Calculated properties

GGA-PBE gives WTiO5 [Pmc2_1] (+2% biaxial strain in the (001) plane) a distance from W to its farthest first-shell neighbor of 1.943 angstrom and a lattice strain perpendicular to the (001) planes of -0.606 %.
GGA-PBEsol predicts that Ba2PCl [R-3m] (-0.8% uniaxial strain along [11-20]) has an atomic volume of 34 A^3/atom. Experimentally, unstrained Ba2PCl (R-3m) has a volume of 35.15 Å³/atom (diffraction).
GGA-PBEsol predicts that ZnK4As2 [R-3m] has an atomic volume of 36 A^3/atom. Experiment gives it a volume of 36.67 Å³/atom (293 K, diffraction).
GLLB-SC predicts that TiHfSr2O6 [P4/mmm] (+0.5% uniaxial strain along [100]) has an effective mass of electrons of 0.89 m_0.
PBEsol+D3(BJ) predicts that ordered Ga0.5Al0.5Bi [P3m1] (+1% biaxial strain in the (0001) plane) (remark: doubtful) has a DOS within ~0.2 eV of EF of 0.040 states/eV per atom.
GGA-PBEsol predicts that AlGaNP [P3m1] has a lowest zone-centre optic mode frequency (negative when imaginary) of 115.4 1/cm.
MACE-MPA-0 (machine-learned potential) gives IrPtSi [Pm] an E_f of -0.5 eV/atom.
GGA-PBE gives TiSi3O8 [C2/m] (on the lattice of TiGe3O8) (remark: without LO-TO splitting) an ω_max(Γ) of 721 1/cm.
revPBE gives LaLuO3 [P3m1] (remark: doubtful) an effective mass of electrons of 1.28 m_0.
GGA-PBE predicts that Pd [Cmcm] has a calculated Eg of 0.0 eV. Measurements on Pd (phase not stated) find a band gap of 0 eV (a metal, no gap).
r²SCAN predicts that NbYO4 [P2_1] (+0.75% uniaxial strain along [001]) has a hole conductivity effective mass (directional harmonic mean) of 1.764 m_0.
HSE gives ordered Ge1.5Si1.5N4 [P-6] (+3% uniaxial strain along [1-100]) a calculated Eg of 4.4 eV.